First-principles data

tetragonal V4PtGa3 (space group P-4m2) by DFT (PBEsol) → volume 13.7 Å³/atom
LaVP2 (space group P4/nmm) by r2SCAN+rVV10 → volume 19.3 Å³/atom
monoclinic Ru2Pd3Sb5 (space group P2_1/m) by r2SCAN+rVV10 → volume 19.3 Å³/atom
cubic TbH3 (space group P2_13) by DFT (r2SCAN) → volume 8.9 Å³/atom
rhombohedral Be7B2C3 (space group R3m) by r2SCANh → volume 6.7 Å³/atom
trigonal InMoO (space group P-3) by DFT (r2SCAN) → volume 16.8 Å³/atom
Co2CuGe3 (space group P21/c) by DFT (r2SCAN) → volume 13.4 Å³/atom
Sr2MoOS3 (space group P4/mmm) by DFT (r2SCAN) → volume 21.0 Å³/atom
scheelite LuVO4 by DFT (r2SCAN) → volume 11.3 Å³/atom [lab value: LuVO4 (I41/amd): volume = 12.80 Å³/atom (298 K, diffraction)]
rhombohedral AgTiS2 (space group R-3m) by r2SCAN+rVV10 → volume 18.9 Å³/atom
tetragonal Y2CoNi (space group I4_1md) by DFT (r2SCAN) → volume 20.7 Å³/atom
triclinic Ni2InGaO5 (space group P-1) by r2SCAN+U → volume 10.9 Å³/atom
tetragonal NaMnC (space group P4/nmm) by DFT (r2SCAN) → volume 13.1 Å³/atom
Rb3K11(Se3)(PO4)4 (space group P1) by DFT (r2SCAN) → volume 18.8 Å³/atom
Co3C2 (space group P63/mmc) by DFT (r2SCAN) → volume 11.5 Å³/atom
Cu2HfRuS5 (space group P21/c) by r2SCAN+rVV10 → volume 17.8 Å³/atom
rhombohedral Re3CN (space group R3m) by DFT (r2SCAN) → volume 10.9 Å³/atom
triclinic Cu3SiTe (space group P1) by r2SCAN+rVV10 → volume 18.1 Å³/atom
monoclinic LaGaO2 (space group P2_1/m) by DFT (r2SCAN) → volume 17.7 Å³/atom
orthorhombic Sr2FeAuS4 (space group Cmcm) by DFT (r2SCAN) → volume 26.0 Å³/atom
orthorhombic Sc2Ir2B (space group Pmmm) by DFT (r2SCAN) → volume 14.5 Å³/atom
hexagonal GaGe3N5 (space group P-6) by DFT (r2SCAN) → volume 12.6 Å³/atom
GeSi3O8 (space group P3221) by DFT (r2SCAN) → volume 12.8 Å³/atom
hexagonal Ru4B (space group P6_3/mmc) by DFT (r2SCAN) → volume 12.3 Å³/atom
BeMn3O4 (space group P-43m) by r2SCAN+U → volume 11.2 Å³/atom
TaPd2Se4 (space group Pmc21) by r2SCAN+rVV10 → volume 21.4 Å³/atom
IrSiO4 (space group P21) by DFT (r2SCAN) → volume 11.8 Å³/atom
Co2BeGe (space group P-6m2) by DFT (r2SCAN) → volume 10.9 Å³/atom
cubic Ca2Os2O7 (space group Fd-3m) by DFT (r2SCAN) → volume 12.2 Å³/atom [lab value: Ca2Os2O7 (Imma): volume = 12.22 Å³/atom (diffraction)]
monoclinic Nb2SiO7 (space group C2) by r2SCAN+rVV10 → volume 12.0 Å³/atom
LaFeSnO5 (space group P4/nmm) by r2SCAN+U+rVV10 → volume 15.4 Å³/atom
monoclinic AlV2B2O8 (space group P2_1/c) by hybrid DFT (HSE06) → volume 8.9 Å³/atom